Calculated properties

We ran DFT-PBEsol on Nb1 O4 Ti1 [No. 65] and found that its volume is 11.0 Å³/atom.
When In5 Sn1 [No. 155] (-1% biaxial strain in the (0001) plane) is calculated with DFT-PBEsol, the volume is 25.7 Å³/atom.
In the lab, Ag1 Zr2 (I4/mmm) shows a volume of 21.08 Å³/atom (diffraction). When Ag1 Zr2 [No. 139] is calculated with optB88-vdW, the volume is 21.3 Å³/atom.
We ran PBE+U on Sr2YCr3O8 [P4/mmm] and found that its volume is 12.8 Å³/atom.